First-principles data

At the r2SCAN level, ordered Mg0.5Cd0.5Te (No. 160) shows a mean atomic volume of 34.5 Å³ per atom.

At the r²SCAN+D4 level, (C6H8O4)(Br2) (No. 2) shows a mean atomic volume of 12.6 Å³ per atom.

At the r²SCAN+U level, InVO3 (R3c) shows a mean atomic volume of 11.3 Å³ per atom.

According to r²SCAN+U, SrFe2O4 (No. 216) has a mean atomic volume of 20.9 Å³ per atom. When SrFe2O4 (P21/c) is measured, the volume is 14.32 Å³/atom (diffraction).

According to r2SCAN, EuLuN2 (P4/mmm) has a mean atomic volume of 14.6 Å³ per atom.

According to r²SCAN+rVV10, ordered Ta1.5Nb0.5Se (No. 99) has a mean atomic volume of 18.9 Å³ per atom.

At the r2SCAN level, Y3Au3Sb4 (No. 220) shows a mean atomic volume of 24.3 Å³ per atom. Experiment gives it a volume of 23.66 Å³/atom (diffraction).

According to r²SCAN+U, CsVF4 (No. 59) has a mean atomic volume of 16.5 Å³ per atom.

According to vdW-DF-cx, TlBSe2S (No. 9) has a mean atomic volume of 22.3 Å³ per atom.

According to r2SCAN, RuVO4 (No. 109) has a mean atomic volume of 10.1 Å³ per atom.

At the r2SCAN level, KGdTe4 (No. 125) shows a mean atomic volume of 34.8 Å³ per atom. In the lab, it shows a volume of 33.85 Å³/atom (diffraction).

According to PBE, LaLuS3 (No. 63) has a mean atomic volume of 23.8 Å³ per atom.

At the r²SCAN+rVV10 level, K2PtTe2 (No. 71) shows a mean atomic volume of 31.8 Å³ per atom.

According to r²SCAN+rVV10, As2SO4F4 (No. 81) has a mean atomic volume of 15.5 Å³ per atom.

According to r2SCAN, Li2BaBeAs2 (No. 139) (spin-unpolarized) has a mean atomic volume of 23.2 Å³ per atom.

According to r2SCAN, Zr2TiRu3As3 (No. 38) has a mean atomic volume of 15.9 Å³ per atom.